First-principles data

Compound	Space group	Case	Theory	Remark	Volume [Å³ per atom]	expt.
Hf2ZrTaN4	I-4m2, no. 119	-	r²SCAN	-	11.4	-
CaB6	Pm-3m, no. 221	-	PET-OMAD-S (machine-learned potential)	-	10.0	volume 10.21 Å³/atom (diffraction)
rhombohedral Al4C3	-	+0.75% [0001] uniaxial strain	PET-OMat-S (machine-learned potential)	-	11.7	unstrained Al4C3 (R-3m): volume 11.42 Å³/atom (diffraction)
TaW7	Im-3m, no. 229	-	EAM (force field)	-	16.1	-
VNbCN	R3m, no. 160	-	PBEsol	-	9.8	-
YGaN2	P-4m2, no. 115	5 GPa	PET-MAD-S 1.6 (machine-learned potential)	-	14.1	-
hexagonal diamond Si	P63/mmc	-	PBEsol	-	20.0	Si (Fd-3m): volume 20.02 Å³/atom (298 K, diffraction)
Rb4BrF3	Pm-3m, no. 221	-	PBEsol	-	28.5	-
ZnSe	Cmc2_1, no. 36	-	PBE	-	23.5	ZnSe (F-43m): volume 22.55 Å³/atom (diffraction)
VB2	R-3m, no. 166	-	r²SCAN	-	8.3	VB2 (P6/mmm): volume 7.93 Å³/atom (295 K, diffraction)
Pt2Al3	P-3m1, no. 164	10 GPa	MACE-MPA-0 (machine-learned potential)	-	15.3	-
C15 ZrMo2	-	5 GPa	PBEsol	-	17.4	ZrMo2 (Fd-3m) at ambient pressure: volume 18.15 Å³/atom (diffraction)
LiMgAs	F-43m	-	LDA	-	18.7	-
NbVN2	P-6m2, no. 187	-	r²SCAN	-	9.6	-
Heusler TiPd2Sn	-	-	MACE-MPA-0 (machine-learned potential)	-	16.9	-
hcp Re	-	(0001) in-plane biaxial strain of -1.2%	PET-OMAD-S (machine-learned potential)	-	14.4	unstrained Re (P63/mmc): volume 14.71 Å³/atom (diffraction)
brucite MgH2O2	P-3m1, no. 164	(0001) in-plane biaxial strain of +2%	LDA	-	7.6	unstrained MgH2O2 (P-3m1): volume 8.15 Å³/atom (diffraction)
zincblende ZnS	-	(001) in-plane biaxial strain of -1.5%	optB88-vdW	-	19.8	unstrained ZnS (F-43m): volume 19.09 Å³/atom (diffraction)
L12 Pt3In	Pm-3m, no. 221	-	PET-OMAD-S (machine-learned potential)	-	15.9	volume 15.86 Å³/atom (diffraction)
alpha-quartz SiO2	P3_121, no. 152	8 GPa	LAK	-	11.0	SiO2 (P3221) at ambient pressure: volume 12.58 Å³/atom (298 K, diffraction)
CsAu	Pm-3m	-0.5% biaxial strain in the (001) plane	PBEsol+D3(BJ)	-	32.9	unstrained CsAu (Pm-3m): volume 38.60 Å³/atom (293 K, diffraction)
orthorhombic OsB2	Pmmn, no. 59	(010) in-plane biaxial strain of +1.2%	PBEsol	-	9.2	unstrained OsB2 (Pmmn): volume 9.14 Å³/atom (diffraction)
ScCdGe	P63mc	-	r²SCAN	-	19.7	-
MgZnO2	R3m	-	rigid-ion Morse (force field)	-	11.9	-
KTaO3	Pm-3m, no. 221	15 GPa	LDA	-	11.6	KTaO3 (Pm-3m) at ambient pressure: volume 12.69 Å³/atom (298 K, diffraction)
MgCdS2	P-4m2	+1% biaxial strain in the (001) plane	PET-OMAD-S (machine-learned potential)	-	23.7	-
ZrO2	P42/nmc	at 2.5 GPa	rigid-ion Morse (force field)	doubtful: this method may have relaxed the cell to another structure than the given one	10.9	ZrO2 (P42/nmc) at ambient pressure: volume 11.16 Å³/atom (diffraction)
TaVN2	P-6m2, no. 187	-	MACE-MPA-0 (machine-learned potential)	-	9.9	-
YAlN2	P3m1, no. 156	6 GPa	PBEsol	-	13.5	-
L12 ScGa3	Pm-3m, no. 221	(111) in-plane biaxial strain of -0.75%	PBE	-	17.4	unstrained ScGa3 (Pm-3m): volume 17.17 Å³/atom (diffraction)
KLiSe	P4/nmm	-0.75% biaxial strain in the (110) plane	PET-MAD-S 1.6 (machine-learned potential)	-	24.2	unstrained KLiSe (P4/nmm): volume 24.62 Å³/atom (diffraction)
orthorhombic FeS2	-	-	PET-OMAD-S (machine-learned potential)	-	13.0	volume 13.61 Å³/atom (diffraction)